First-principles data

[DFT-r2SCAN] Ca3PCl3 (Cmmm): atomic volume = 26.2 A^3/atom; vs lab value: Ca3PCl3 (Pm-3m): volume 26.22 Å³/atom (diffraction)
[DFT-PBEsol] TaCaBa2Se6 (C2/m): formation energy from the elements = -1.39 eV atom⁻¹